First-principles data

According to PET-MAD-S 1.6 (machine-learned potential), Hf2TaIrO8 (space group Cmm2) has a compression modulus of 229 GPa.
At the PBEsol+SOC level, CuPt$_{2}$Si (space group P4/mmm) (remark: doubtful: it includes the strain energy of another functional's geometry) shows an E$_{form}$ of -0.36 eV atom⁻¹.
At the PBEsol+DMFT level, Al$_{2}$Ru (space group Fm$\bar{3}$m) shows a calculated energy gap of 0.00 eV. As measured, Al2Ru (Fddd) has a band gap of 0.3 eV (polycrystal, 95% dense, Arrhenius fit of resistivity above 500 K).
At the DFT (r2SCAN) level, CuInY (space group I4mm) shows an E$_{form}$ of -0.28 eV atom⁻¹.
According to PET-OMat-S (machine-learned potential), Ti$_{2}$CdC (space group R3m) has a lowest Γ-point phonon frequency excluding acoustic modes (imaginary reported as negative) of 77.00 cm-1.
According to DFT-PBEsol, Zn$_{2}$HgS$_{2}$Te (space group P3m1) has an atomic volume of 24.1 A^3/atom.
At the hybrid DFT (HSE06) level, In$_{2}$AgAsS$_{2}$ (space group I$\bar{4}$m2) (remark: doubtful: it includes the strain energy of another functional's geometry) shows an E$_{form}$ of -0.46 eV atom⁻¹.
According to DFT-PBEsol, CaGeSe2 (space group Pm) has a compression modulus of 44 GPa.
According to vdW-DF-cx, IrTlCs$_{2}$Cl$_{6}$ (space group Fm$\bar{3}$m) has an atomic volume of 29.2 A^3/atom.
According to DFT-PBEsol, VNbO$_{5}$ (space group P4/nmm) (at p = 6 GPa) has a calculated E$_{g}$ (direct) of 1.720 eV.
At the PET-OMAD-S (machine-learned potential) level, FeB (space group P-6m2) (+1.5% biaxial strain in the (11-20) plane) shows an E$_{strain}$ of 5.085 meV atom⁻¹ and an avg. in-plane stress (+ = tension) of 7.149 GPa.
According to PET-OMAD-S (machine-learned potential), SnSi3 (space group P3m1) (+1.5% biaxial strain in the (0001) plane, other dimensions held) has an E$_{strain}$ of 5.343 meV atom⁻¹ and an avg. in-plane stress (+ = tension) of 2.385 GPa.